{"formula": "rhombohedral WSiC2", "sg": "R3m", "case": "Ga(Si) center, Ga doping level: 25%", "xc": "LDA", "DOS near EF (about ±0.4 eV) [states/eV per atom]": 0.336}
{"formula": "WMo2VS8", "sg": "Pmm2", "xc": "MS2", "DOS near EF (about ±0.4 eV) [states/eV per atom]": 0.223}
{"formula": "C11b Cr2Al", "case": "Si(Al) center, Si doping level: 11.1%", "xc": "PBE", "DOS near EF (about ±0.4 eV) [states/eV per atom]": 0.752}
{"formula": "tetragonal MgY2Ge2", "sg": "P4/mbm", "case": "Ca(Y) center, 1 out of 12", "xc": "PBE", "DOS near EF (about ±0.4 eV) [states/eV per atom]": 0.346}
{"formula": "delta-molybdenum mononitride", "sg": "P6_3mc", "case": "S(N) center (site 2 of 2), 1 out of 16", "xc": "PBE", "DOS near EF (about ±0.4 eV) [states/eV per atom]": 0.434}
{"formula": "SnSi5C4Ge2", "sg": "P3m1", "xc": "r2SCAN", "DOS near EF (about ±0.4 eV) [states/eV per atom]": 0.165}
{"formula": "theta-CuGa2", "xc": "PBE", "DOS near EF (about ±0.4 eV) [states/eV per atom]": 0.238}
{"formula": "3R-silver nickel oxide", "experiment": "AgNiO2 (2H hexagonal, charge-ordered sqrt3 x sqrt3 cell, P6322): ordered moment = 1.522 μB (for Ni, 4 K, neutron powder diffraction)", "xc": "rev-vdW-DF2+U", "DOS near EF (about ±0.4 eV) [states/eV per atom]": 0.403, "spin polarization near the Fermi level [%]": 88.21, "maximum spin magnetic moment on a single atom [Bohr magnetons]": 1.424}